Calculated properties

## Ta2AlC (No. 160)
SCAN results
mean atomic volume: 14.1 Å^3/atom

## W2RuPt (P4/mmm)
DFT (LDA) results
mean atomic volume: 14.5 Å^3/atom

## HgMg5S3Se3 (P3m1)
BEEF-vdW results
mean atomic volume: 25.8 Å^3/atom

## Ge (No. 55)
Tersoff (force field) results
mean atomic volume: 23.9 Å^3/atom
observed: Ge (Fd-3m): volume 22.63 Å³/atom (diffraction)

## chalcopyrite ZnGeAs2
mBEEF results
mean atomic volume: 22.8 Å^3/atom
observed: volume 22.40 Å³/atom (diffraction)

## ordered GeS0.5Te0.5 (No. 8), +1% (100) biaxial strain
hybrid DFT (HSE06) results
mean atomic volume: 24.5 Å^3/atom

## MgBr2 (P63mc)
rev-vdW-DF2 results
mean atomic volume: 26.6 Å^3/atom

## YScCu6 (No. 123)
hybrid DFT (HSE06) results
mean atomic volume: 15.6 Å^3/atom